Simulation summary

| Formula | Symmetry | System | expt. | Theory | Result |
|---|---|---|---|---|---|
| IrSeI | P63mc | - | - | r2SCAN+D4 | net magnetic moment 0.00 μB per atom |
| MoSbO4 | I41md | - | - | r2SCAN+U | largest altermagnetic splitting 0.47 eV; mean altermagnetic splitting 0.076 eV; lead of the best altermagnetic order over the best other 16.4 meV per magnetic atom |
| A15 Nb3Si | Pm-3n | - | - | r2SCAN | bulk modulus 185 GPa |
| YBr | R-3m | - | - | r2SCAN+rVV10 | volume 30.4 Å³ per atom |
| Zr3N4 | P6_3 | - | - | PBE | net magnetic moment 0.00 μB per atom |
| NiCo2SbO6 | R3 | - | - | r2SCAN | density 6.44 g/cm³; energy above competing phases 66 meV/atom; cohesive energy 4.71 eV/atom |
| Nb2Ir6B | Fm-3m | - | - | r2SCAN | net magnetic moment 0.00 μB per atom |
| KSiB5 | P4mm | - | - | r2SCAN+rVV10 | volume 12.4 Å³ per atom |
| K2Eu(CO3)2 | R-3m | - | - | r2SCAN | theoretical band gap 0.35 eV |
| CsC2N3 | P-62m | - | - | HSE06 | theoretical least direct gap 4.10 eV |
| LuCd2NbO6 | R3 | - | - | HSE06 | theoretical band gap 3.88 eV |
| K3Mg2Ti2F13 | Immm | - | - | r2SCAN+U | formation energy -3.58 eV per atom |
| KFe2F6 | C2/m | - | - | r2SCAN+rVV10 | formation energy -2.69 eV per atom |
| ordered NaW1.5Mo1.5Se3 | P-6 | - | - | HSE06 | theoretical least direct gap 0.66 eV |
| BaMn3O4 | Fm-3m | - | - | r2SCAN | density 5.64 g/cm³; energy above competing phases 387 meV/atom; cohesive energy 4.66 eV/atom; states at Fermi level 0.07 per eV per atom |
| Cu2CO3Br2 | P2/c | - | - | a learned potential, on a structure that the potential relaxed and DFT didn't | volume by a learned potential, on a structure that it relaxed and DFT didn't 15.54 Å³ per atom; formation energy by a learned potential, on a structure that it relaxed and DFT didn't -0.855 eV per atom; energy above rivals by a learned potential, on a structure that it relaxed and DFT didn't 55 meV per atom |
| 1T-NbTe2 | - | - | NbTe2 (C2/m): volume 26.20 Å³/atom (diffraction) | r2SCAN+rVV10 | volume 27.1 Å³ per atom |
| tetragonal spinel CuCr2O4 | - | - | - | r2SCAN+U | spin polarisation of a current along its best direction 0.0 %; largest altermagnetic splitting 0.00 eV; mean altermagnetic splitting 0.000 eV; lead of the best altermagnetic order over the best other -77.0 meV per magnetic atom |
| B2H5Cl | P2_1/m | - | - | HSE06 | theoretical band gap 6.34 eV |
| Ni5ZnB4 | C2/m | - | - | PBE | net magnetic moment 0.00 μB per atom |
| Tl2FeSe2 | C2/m | double counting: following, kelvin: 600 | - | PBEsol+DMFT at 600 K, paramagnetic | gap of the paramagnet by DMFT 0.0 eV; paramagnet's largest lasting local moment along one axis by DMFT 3.7 μB; largest instantaneous local moment along one axis by DMFT 3.80 μB |
| Ag2ReI6 | R-3 | - | - | r2SCAN+rVV10 | density 6.47 g/cm³; energy above competing phases 12 meV/atom; cohesive energy 2.70 eV/atom |
| 1T-MnSe2 | P-3m1 | - | - | r2SCAN | density 5.32 g/cm³; energy above competing phases -30 meV/atom; cohesive energy 3.44 eV/atom; states at Fermi level 0.25 per eV per atom |
| VBrCl | I4_1md | - | - | r2SCAN+U | net magnetic moment 0.00 μB per atom |
| CsPt4Sb2 | I4/mmm | - | - | r2SCAN+rVV10 | formation energy -0.09 eV per atom |
| LaAsO3 | Pnma | - | - | PBE | formation energy -2.38 eV per atom |
| UOs2Si2 | I4/mmm | - | - | PBE | largest atomic moment 1.66 μB; magnetisation 0.00 T; size of the spin polarisation at Fermi level 0.0 %; lead of parallel spins over the best other order -23 meV per magnetic atom |
| Sr3SiO5 | P4/ncc | spin polarisation off | - | r2SCAN | density 4.72 g/cm³; cohesive energy 5.91 eV/atom |
| LiLa2RhO6 | P21/c | - | - | r2SCAN | formation energy -2.54 eV per atom |
| β-Li2BeSiO4 | - | - | density 2.69 g/cm³ (liberite, measured specific gravity) | PBE | density 2.63 g/cm³; energy above competing phases -31 meV/atom; cohesive energy 5.62 eV/atom |
| PbTaO3 | Fd-3m | - | - | PBE | bulk modulus 144 GPa |
| Mn9O10 | C2/m | - | - | r2SCAN+U | formation energy -1.96 eV per atom |